First-principles data

Compound; Space group; Case; Functional; Remark; Result; measured
ordered Sn0.2Si0.8; R3m, rhombohedral; -1.2% biaxial strain in the (0001) plane; DFT-PBEsol; -; "lattice constant a 3.944 Å; lattice constant c 49.47 Å; density 3.454 g/cm³; mean distance to the nearest neighbour 2.385 Å; shortest distance from Sn to its first shell of neighbours 2.505 Å; longest distance from Sn to its first shell of neighbours 2.588 Å"; -
Al1 Mo1; Cmmm, orthorhombic; -; PET-OMat-S (machine-learned potential); -; volume 15.3 Å³/atom; -
Al3 Fe1 O6; Pc, monoclinic; -; DFT-r2SCAN; -; largest spin moment on one atom 4.090 μB; -
Bi1 Cs2 F6 Hg1; Fm-3m, cubic; at 3 GPa; DFT-PBEsol; -; density of states at the Fermi level 0.329 states/eV per atom; -
Ta2Nb3N5; R-3m; at 20 GPa; DFT-PBE; -; change in volume -5.484 %; -
rock-salt GeSe; Fm-3m, cubic; -; revPBE; -; theoretical band gap 0.00 eV; GeSe (Pnma): band gap 1.08 eV (indirect)
In4Te2SeS; -; sheet, +0.75% uniaxial strain along a shortest lattice vector; HSE06@PBE; -; theoretical smallest direct gap 1.561 eV; -
Bi1 Li2 Nb1 O6; R3, rhombohedral; +1% uniaxial strain along [0001]; DFT (LDA); -; electron effective mass 0.76 m_e; -
Bi1 Br1 O1; Pnma, orthorhombic; +0.75% biaxial strain in the (001) plane; r²SCAN+D4; -; electron effective mass 0.60 m_e; -
Mo; -; -1.2% uniaxial strain along [111]; DFT (LDA); -; "density of states within about 0.2 eV of the Fermi level 0.618 states/eV per atom; mean Fermi velocity 8.189 10⁵ m/s; energy relative to the unstrained cell 2.190 meV/atom; uniaxial stress, positive in tension -3.717 GPa"; -
Pb2 Se5 Sn8 Te5; Cm, monoclinic; -2.4% biaxial strain in the (001) plane; DFT (LDA); -; volume 27.8 Å³/atom; -
Na1 O10 Sr2 Ta3; P4/mmm, tetragonal; -; SevenNet-l3i5+D3(BJ) (machine-learned potential); -; lowest optical phonon at the zone centre (negative if imaginary) -95.11 cm⁻¹; -
H4 K1 N2 Rb1; Pm, monoclinic; -; DFT-r2SCAN; -; theoretical smallest direct gap 2.836 eV; -
Cr2WMoN4; P3m1; +0.8% biaxial strain in the (0001) plane; PET-OMAD-S (machine-learned potential); -; volume 9.0 Å³/atom; -
Al1 O4 Rb1 Si1; P63, hexagonal; +3% uniaxial strain along [11-20], other dimensions held; HSE06@PBE; -; theoretical band gap 6.06 eV; -
As1 Ge1 N1 Zn1; P3m1, trigonal; -; SCAN; -; density of states within about 0.2 eV of the Fermi level 0.509 states/eV per atom; -
ZrSi; Cmcm; -; DFT-r2SCAN; -; density of states within about 0.4 eV of the Fermi level 0.337 states/eV per atom; -
In1 N1; -; -; DFT (LDA); -; "elastic constant C44 44.56 GPa; Poisson's ratio (Hill average) 0.333; Vickers hardness (empirical estimate) 7.604 GPa; longitudinal speed of sound in a polycrystal 5.372 km/s; transverse speed of sound in a polycrystal 2.687 km/s; elastic Debye temperature 361.2 K"; "Vickers hardness 11.2 GPa, Debye temperature 660 K (wurtzite, calorimetric, calorimetry); In1 N1 (P63mc): C44 55 GPa (film, grazing-incidence inelastic x-ray scattering)"
ScCu2AlO4; P-3m1; -; MACE-MPA-0 (machine-learned potential); -; "shear modulus (Hill average) 49.47 GPa; Young's modulus (Hill average) 132.3 GPa; elastic constant C11 196.4 GPa; elastic constant C12 74.97 GPa; elastic constant C13 87.52 GPa; elastic constant C33 387.3 GPa"; -
Al2Ir; P4/mmm; -; DFT-PBEsol; -; formation energy -0.59 eV/atom; -
S2 Sn1; -; 2D slab, +1.5% biaxial strain in its plane; PET-OMat-S+D3(BJ) (machine-learned potential); -; lowest optical phonon at the zone centre (negative if imaginary) 190.0 cm⁻¹; -
WS2; -; sheet; rev-vdW-DF2; -; ionization potential 5.89 eV; -
C4 Ge1 Si3 Sn2; P3m1, trigonal; -2.25% biaxial strain in the (0001) plane, other dimensions held; rev-vdW-DF2; -; "mean distance to the nearest neighbour 2.025 Å; shortest distance from Si to its first shell of neighbours 1.853 Å; longest distance from Si to its first shell of neighbours 1.914 Å"; -
Fe1 Ni1 Pt2; P4/mmm, tetragonal; +3% biaxial strain in the (110) plane; DFT-r2SCAN; -; magnetic moment 1.28 μB/atom; -
ordered Bi2Te1.5Se1.5; -; 2D slab, +0.75% biaxial strain in its plane; DFT-PBE; -; theoretical smallest direct gap 1.225 eV; -
Hf2 Nb1 Si8 Ti5; Pmm2, orthorhombic; +2.4% biaxial strain in the (010) plane; vdW-DF-cx; -; density of states within about 0.4 eV of the Fermi level 0.576 states/eV per atom; -
Ag1 Mn1 P1; P-62m, hexagonal; -; DFT-PBE; not the ground state; volume 16.4 Å³/atom; -
N2 V1 Zr1; Imm2, orthorhombic; -; DFT-PBEsol; -; "density 6.833 g/cm³; mean distance to the nearest neighbour 2.128 Å; lattice constant a 2.919 Å; lattice constant b 5.562 Å; lattice constant c 5.094 Å; mean distance from the Zr site to its 6 nearest neighbours 2.208 Å"; -
As1 Na6 O8 P1; P23, cubic; at 2.5 GPa; DFT-r2SCAN; -; electron effective mass 0.48 m_e; -
body-centered cubic Zr; -; -; DFT-PBEsol; -; "density of states within about 0.2 eV of the Fermi level 1.679 states/eV per atom; mean Fermi velocity 4.245 10⁵ m/s; energy relative to the P6/mmm structure 78.00 meV/atom"; -
Al3 B5 N8; C2, monoclinic; -; LAK; -; theoretical smallest direct gap 3.716 eV; -
O7 P2 Si1; P63/m, hexagonal; +3% biaxial strain in the (0001) plane; SevenNet-0 (machine-learned potential); without LO-TO splitting; highest zone-center phonon 1196 cm-1; unstrained O7 P2 Si1 (cubic, Pa-3): highest zone-centre phonon 1234 cm⁻¹ (polycrystal, Ag mode, Raman spectroscopy)